First-principles data

| Crystal | Symmetry | System | measured | Theory | Remark | Result |
|---|---|---|---|---|---|---|
| InAl2GaN3As | Pm | - | - | HLE17 | - | DOS near EF (about ±0.2 eV) 0.052 states/eV per atom |
| Ca2MgPd4Ga3 | P-4m2 | - | - | PET-OMat-S (machine-learned potential) | - | atomic volume 20 Å^3/atom |
| UPd2Si2 | I4/mmm | - | - | DFT-r2SCAN | - | magnetic moment per atom 0.0 μB per atom |
| FeIr2Al4 | P42/mmc | - | - | MACE-MPA-0 (machine-learned potential) | - | shear modulus (VRH average) 99.46 GPa; VRH Young's modulus 252.9 GPa; ω_max(Γ) of the simulation cell 414.9 cm-1; total energy with respect to the I4/mmm-ordered phase -17.74 meV per atom; Poisson's ratio (Voigt–Reuss–Hill average) 0.272; longitudinal acoustic velocity (polycrystalline average) 5.937 km/s |
| Ta-Cr-Fe compound Ta2CrFe | Pm-3m, no. 221 | - | - | DFT-r2SCAN | - | density 13.51 g/cm³; ⟨dNN⟩ 2.654 angstrom; a-axis lattice constant 6.135 angstrom |
| sodium gallium telluride NaGaTe2 | P-4m2, no. 115 | +1% biaxial strain parallel to (001), zero out-of-plane strain | - | DFT-PBEsol | - | 50th-percentile optical transition energy 3.941 eV; strain energy 1.066 meV per atom; average of the two in-plane principal stresses (tension taken as positive) 0.613 GPa |
| carbon dioxide | Pbcn, no. 60 | P = 1.5 GPa | - | DD-r2SCANH | - | theoretical bandgap energy 11.8 eV |
| Rh-Ni compound Rh3Ni7 | C2/m, no. 12 | - | - | MACE-MPA-0 (machine-learned potential) | - | heat of formation 0.0 eV atom⁻¹ |
| tantalum phosphide | Cmcm, no. 63 | - | - | DFT-PBEsol | - | reflectivity R(λ = 589 nm) 53.77 %; refractive index n (λ = 589 nm) 3.531; refractive index n (λ = 193 nm) 2.354; imaginary part of the refractive index at 193 nm 2.596 |
| C6H14O5 | C2, no. 5 | P = 3 GPa | - | r2SCAN+D3(BJ) | doubtful | orientationally averaged effective hole mass (harmonic average) 1.967 mₑ |
| magnesium cadmium mercury telluride MgCdHg2Te4 | Pmm2, no. 25 | - | - | B3LYP | - | theoretical bandgap energy 1.3 eV |
| oxygen | P41212, no. 92 | - | - | LC-ωPBE | - | largest on-site spin moment 0.823 Bohr magnetons |
| manganese indium nitride Mn7InN2 | P4/mmm, no. 123 | - | - | MACE-MPA-0 (machine-learned potential) | without LO-TO splitting | highest-frequency Γ mode without LO–TO splitting 521 cm-1 |
| trigonal Se | P3121 | +3% shear strain between [11-20] and [0001] | unstrained Se (trigonal, P3121): hole mass 1.4 m_e (density-of-states) | rev-vdW-DF2 | doubtful: it relaxed to a cell whose proportions differ from the given one's by over 8% | orientationally averaged effective hole mass (harmonic average) 0.211 mₑ; 50th-percentile optical transition energy 2.283 eV; strain energy 2.390 meV per atom; shear stress σs 1.018 GPa |
| InGaAl8As4P6 | Pm | - | - | WC | - | orientationally averaged effective hole mass (harmonic average) 0.271 mₑ |
| iron monoaluminide | Pm-3m, no. 221 | +1.6% biaxial strain parallel to (111), zero out-of-plane strain | unstrained FeAl (Pm-3m): band gap 0 eV (metallic, no gap) | DFT (LDA) | - | theoretical bandgap energy 0.0 eV |